formula	symmetry	case	observed	theory	remark	result
Nb3W2Mo2	No. 42	-	-	PBEsol	-	DOS within ~0.2 eV of EF 0.648 states/eV per atom
PbBi6Te10	No. 166	-	volume = 33.75 Å³/atom (diffraction)	GFN1-xTB (tight binding)	-	average volume per atom 30.4 A^3/atom
NiMn3Te4	C2/m	-	-	PBE	-	mass density 7.014 g/cm3; mean nearest-neighbour distance 2.764 Å; a-axis lattice constant 13.90 Å; b lattice parameter 4.078 Å; lattice parameter c 7.109 Å; conventional unit cell angle β 120.4 deg
LiAgIn2Se4	No. 82	-	-	PBEsol	doubtful	mean electronic dielectric constant ε∞ 7.795
MgGeO3	No. 155	-	-	rigid-ion Morse (force field)	-	shear modulus (VRH average) 96.54 GPa; modulus of elasticity (Hill average) 249.0 GPa; single-crystal elastic constant C11 326.5 GPa; single-crystal elastic constant C12 139.2 GPa; single-crystal elastic constant C13 110.8 GPa; single-crystal elastic constant C33 401.5 GPa
VNbO4	No. 51	uniaxial [010] strain of +3%	-	HSE06	-	net spin moment 0.30 μ_B/atom
ordered GaP0.4As0.4Sb0.2	No. 44	-	-	SCAN	-	ΔHf -0.32 eV/atom
cristobalite-type BPO4	No. 82	-	-	GLLB-SC	-	effective mass of electrons 0.61 mₑ
Mg4NPCl2	No. 119	-	-	PBEsol	-	average volume per atom 17.0 A^3/atom
CdZnO2	Pmc21	+1% uniaxial strain along [001]	-	B3LYP	-	computed E_gap 1.90 eV
trigonal Se	P3221	+0.8% biaxial strain in the (0001) plane	unstrained Se (P3221): smallest direct gap = 1.95 eV (at an unstated temperature)	HSE06@PBE	-	computed minimum direct band gap 1.183 eV
B33 CuZr	-	-	-	EAM (force field)	doubtful: it relaxed to a cell whose proportions differ from the given one's by over 8%	E − E(CsCl-type) 90.05 meV atom⁻¹
Cs3Bi	No. 225	-	band gap = 0.55 eV (β)	GW (G0W0 from PBE)	-	computed E_gap 1.16 eV
Co2InSb	No. 4	uniaxial [001] strain of +0.75%	-	PBEsol	-	computed E_gap 0.00 eV
Na2HgO2	No. 139	applied [100]–[001] shear of +3.6%	-	GW (G0W0 from PBEsol)	-	computed minimum direct band gap 3.623 eV
Ho6Mn8Fe15	Fm-3m	-	-	PBE	-	ΔHf 0.03 eV/atom
NbGe2	No. 139	-	-	PBEsol	-	B0 156 GPa
ordered CuGa0.5Al0.5O2	No. 10	P = 5 GPa	-	PBE	doubtful	orientationally averaged effective hole mass (harmonic average) 1.067 mₑ
DyHoFeSn2	C2/m	-	-	PBE	-	a-axis lattice constant 11.00 Å; b lattice parameter 4.479 Å; lattice parameter c 10.86 Å; conventional unit cell angle β 117.2 deg
Ni2GeAs	No. 59	-	-	PBE	-	maximum local spin moment 0.000 Bohr magnetons
ordered Hg0.2Zn0.8S	No. 160	-	-	PBEsol	-	computed E_gap 0.71 eV
Cr2FeRuN	No. 123	-	-	SevenNet-l3i5 (machine-learned potential)	without LO-TO splitting	highest-frequency Γ mode without LO–TO splitting 660 1/cm
Pb2SnTiO6	No. 25	-	-	RPBE	-	computed minimum direct band gap 2.302 eV
CoAuSn8	No. 21	-	-	SevenNet-0 (machine-learned potential)	-	average volume per atom 24.6 A^3/atom
HfCo4Al8	No. 139	under biaxial strain of +1.5% in the (110) plane	-	LDA	-	DOS within ~0.4 eV of EF 0.626 states/eV per atom
ordered W0.5Mo0.5O3	No. 12	-	-	r²SCAN	-	effective mass of electrons 0.27 mₑ
BN	P-6m2	+0.5% uniaxial strain along [11-20]	unstrained BN (P-6m2): optical gap = 6.04 eV (deep-UV cryogenic micro-photoluminescence of the exciton)	HSE06@PBE	-	computed E_gap 5.66 eV
In2Sb2SeTe5	Pm	-	-	MACE-MPA-0 (machine-learned potential)	doubtful: it includes the strain energy of another functional's geometry	ΔHf -0.24 eV/atom
SrMgHfZrO6	No. 25	-	-	PBEsol	-	maximum first-shell Mg–neighbour separation r_max 2.077 Å
ordered AlAs0.5Sb0.5	No. 160	-	-	PBEsol	-	ΔHf -0.24 eV/atom
GaAlNAs	No. 156	+4.5% [1-100] uniaxial strain, lateral dimensions fixed	-	PBEsol	doubtful	strain energy Es 12.44 meV atom⁻¹
TiTa2NbC4	C2/m	+2% uniaxial strain along [100], other dimensions held	-	PET-MAD-S 1.6 (machine-learned potential)	-	strain energy Es 5.606 meV atom⁻¹; longitudinal stress in uniaxial tension (+) or compression (−) 8.159 GPa